Q: What does PBEsol give for AlAs₃Ga₃Sb (Amm2, no. 38) (remark: without LO-TO splitting)?
A: The highest phonon wavenumber at q = 0 (without LO–TO splitting) is 334 cm^-1.

Q: What does HSE12s give for anti-CdI2-type dititanium monoxide (+4.5% shear strain between [11-20] and [1-100]) (remark: without LO-TO splitting)?
A: The highest phonon wavenumber at q = 0 (without LO–TO splitting) is 521 cm^-1.

Task: estimate the PBEsol result for Cl₆Rb₂Se (Fm-3m, no. 225) (remark: without LO-TO splitting).
Answer: highest phonon wavenumber at q = 0 (without LO–TO splitting) 284 cm^-1

Q: What does r2SCAN give for BaSb (P-6m2, no. 187) (remark: without LO-TO splitting)?
A: The highest phonon wavenumber at q = 0 (without LO–TO splitting) is 140 cm^-1.

Task: estimate the PBEsol0+SOC result for AgH₆IrK₂ (P-3m1, no. 164) (remark: without LO-TO splitting).
Answer: highest phonon wavenumber at q = 0 (without LO–TO splitting) 2022 cm^-1

Task: estimate the PBEsol result for Ga4BAs5 (R3m) (+1% uniaxial strain along [11-20]) (remark: without LO-TO splitting).
Answer: highest phonon wavenumber at q = 0 (without LO–TO splitting) 615 cm^-1

Task: estimate the PBEsol result for PbPt₃ (Pm-3m, no. 221) (on the lattice of Pt3Al) (remark: without LO-TO splitting).
Answer: highest phonon wavenumber at q = 0 (without LO–TO splitting) 228 cm^-1

Q: What does r2SCAN give for ScCdPd4 (F-43m) (remark: without LO-TO splitting)?
A: The highest phonon wavenumber at q = 0 (without LO–TO splitting) is 316 cm^-1.

Task: estimate the WC result for Ti2N2S (I4/mmm) (remark: without LO-TO splitting).
Answer: highest phonon wavenumber at q = 0 (without LO–TO splitting) 654 cm^-1

Task: estimate the PBEsol result for bct elemental silicon (I4/mmm, no. 139) (at 6 GPa) (remark: without LO-TO splitting).
Answer: highest phonon wavenumber at q = 0 (without LO–TO splitting) 574 cm^-1
Experimentally, Si (Fd-3m) at ambient pressure has a highest zone-centre phonon of 523 cm⁻¹ (298 K, Raman scattering).

Q: What does MEAM (force field) give for L12 Pd₃Ti (-1.5% uniaxial strain along [111]) (remark: without LO-TO splitting)?
A: The highest phonon wavenumber at q = 0 (without LO–TO splitting) is 271 cm^-1.

Task: estimate the PBEsol result for α-quartz germanium(IV) oxide (P3₁21, no. 152) (+1.6% uniaxial strain along [1-100], other dimensions held) (remark: without LO-TO splitting).
Answer: highest phonon wavenumber at q = 0 (without LO–TO splitting) 905 cm^-1
Experimentally, unstrained GeO2 (P3121) has a highest zone-centre phonon of 960 cm⁻¹ (Raman).

Q: What does PET-OMAD-S (machine-learned potential) give for LiSr2NSe (P4/mmm) (remark: without LO-TO splitting)?
A: The highest phonon wavenumber at q = 0 (without LO–TO splitting) is 502 cm^-1.

Task: estimate the r2SCAN result for Lu2AlSn3O6 (C2/m) (remark: without LO-TO splitting).
Answer: highest phonon wavenumber at q = 0 (without LO–TO splitting) 596 cm^-1

Task: estimate the r2SCAN result for FeTi₄ (I4/m, no. 87) (+1.6% biaxial strain in the (001) plane) (remark: without LO-TO splitting).
Answer: highest phonon wavenumber at q = 0 (without LO–TO splitting) 274 cm^-1

Q: What does PBEsol give for CdSSe₂Zn₂ (Cm, no. 8) (remark: without LO-TO splitting)?
A: The highest phonon wavenumber at q = 0 (without LO–TO splitting) is 300 cm^-1.

Q: What does PBEsol give for monoclinic aluminum orthoniobate (C2/m, no. 12) (remark: without LO-TO splitting)?
A: The highest phonon wavenumber at q = 0 (without LO–TO splitting) is 928 cm^-1.

Q: What does PET-MAD-S 1.6 (machine-learned potential) give for PSi₂Zr₆ (P-62m, no. 189) (remark: without LO-TO splitting)?
A: The highest phonon wavenumber at q = 0 (without LO–TO splitting) is 369 cm^-1.

Q: What does optPBE-vdW give for Hf2Ir (I4/mmm) (remark: without LO-TO splitting)?
A: The highest phonon wavenumber at q = 0 (without LO–TO splitting) is 173 cm^-1.

Task: estimate the r2SCAN result for c-Zr3N4 (I-43d) (-1% biaxial strain in the (001) plane) (remark: without LO-TO splitting).
Answer: highest phonon wavenumber at q = 0 (without LO–TO splitting) 683 cm^-1

Task: estimate the PET-OMAD-S (machine-learned potential) result for Cd₂Mg₄S₅Se (R3m, no. 160) (remark: without LO-TO splitting).
Answer: highest phonon wavenumber at q = 0 (without LO–TO splitting) 384 cm^-1

Task: estimate the PBEsol result for ZrIrCu (Cmcm) (at 15 GPa) (remark: without LO-TO splitting).
Answer: highest phonon wavenumber at q = 0 (without LO–TO splitting) 272 cm^-1

Q: What does PBEsol give for AgAuAl2O4 (P-6m2) (remark: without LO-TO splitting)?
A: The highest phonon wavenumber at q = 0 (without LO–TO splitting) is 776 cm^-1.

Q: What does rev-vdW-DF2 give for 2H-tantalum disulphide (-1.5% biaxial strain in the (0001) plane) (remark: without LO-TO splitting)?
A: The highest phonon wavenumber at q = 0 (without LO–TO splitting) is 403 cm^-1.
Experiment gives unstrained TaS2 (2H, P63/mmc) a highest zone-centre phonon of 400 cm⁻¹ (Raman spectroscopy).